Simulation summary

DFT (PBEsol) predicts that Ge2HgNiY (I-4m2) ((001)-plane biaxial strain: +0.75%) has a volume of 18 Å³/atom.
HSE06 hybrid DFT gives Hf2Ru (P-3m1) a volume of 18 Å³/atom.
PET-OMat-S (machine-learned potential) predicts that CrCdInF6 (P312) has a volume of 18 Å³/atom.
r²SCAN+D3(BJ) predicts that AsHg2I2 (P-1) has a volume of 34 Å³/atom.
DFT-LDA predicts that ordered SnS0.5Te0.5 (Pmn21) has a volume of 26 Å³/atom.
GAM predicts that CdCsP (P63/mmc) has a volume of 35 Å³/atom.
DFT-LDA predicts that open-framework silicon (Si24) (uniaxial strain ε = -1.6% along [010]) has a volume of 21 Å³/atom. In experiments on unstrained Si (Fd-3m), the volume is 20.02 Å³/atom (300 K, diffraction).
r²SCAN+SOC predicts that BCu2GaSe4 (I-4) has a volume of 19 Å³/atom.
optB88-vdW predicts that Cl6LaRb3 (C2/m) has a volume of 37 Å³/atom.
BLYP predicts that BLiSe2 (I-42d) (under an applied pressure of 3 GPa) has a volume of 18 Å³/atom.
DFT (PBEsol) predicts that AuCs5O2Se (P4/mmm) has a volume of 36 Å³/atom.
LAK gives Ag2Al3CuW2 (P4mm) a volume of 16 Å³/atom.
DFT (PBEsol) predicts that Ba4Zn3AgGe4 (I-42m) has a volume of 26 Å³/atom.
HSE06 hybrid DFT predicts that TiIn4N5 (I-4m2) has a volume of 15 Å³/atom.
HSE06 hybrid DFT predicts that CdInSc2 (Fm-3m) has a volume of 22 Å³/atom.
HSE06 hybrid DFT gives rutile titanium dioxide (P42/mnm) a volume of 10 Å³/atom. As measured, it has a volume of 10.39 Å³/atom (diffraction).
SG4 predicts that Cu2HgTe2 (Pmmn) has a volume of 21 Å³/atom.
DFT (PBEsol) gives B19 AuCd a volume of 18 Å³/atom. As measured, it has a volume of 18.27 Å³/atom (diffraction).
DFT-LDA predicts that TiTe4 (P4/mcc) has a volume of 27 Å³/atom.
OFR2 predicts that Zr3Ge3Ta2C2 (Fmmm) has a volume of 16 Å³/atom.
r2SCAN meta-GGA predicts that As2Cu3K3 (R-3m) has a volume of 24 Å³/atom.
DFT (PBEsol) gives ordered ZnS0.25Te0.75 (Amm2) a volume of 26 Å³/atom.
MACE-MPA-0 (machine-learned potential) gives ordered Sc0.5In0.25Al0.25N (Pm) a volume of 14 Å³/atom.
PET-MAD-S 1.6 (machine-learned potential) predicts that I4InLi2Na (P2/m) has a volume of 32 Å³/atom.
PET-OMat-S (machine-learned potential) predicts that HfZr2Ti3Al6 (C2/m) has a volume of 18 Å³/atom.
DFT (PBEsol) predicts that ZrNbAl (P63/mmc) has a volume of 18 Å³/atom.
r2SCAN meta-GGA predicts that tantalum arsenide (I41md) (uniaxial strain ε = +1.5% along [001]) has a volume of 17 Å³/atom.
optB88-vdW predicts that W2AlSb3 (P-4m2) has a volume of 20 Å³/atom.
r2SCAN meta-GGA gives Ag2SeTe2Zr (Cmc21) a volume of 26 Å³/atom.
r²SCAN+D3(BJ) predicts that Bi2HfO6Sr (R3) (under an applied pressure of 6 GPa) has a volume of 14 Å³/atom.
revTPSS predicts that O6OsRuSr (P312) has a volume of 14 Å³/atom.
PET-OMat-S (machine-learned potential) gives Al6N5As (P31m) a volume of 12 Å³/atom.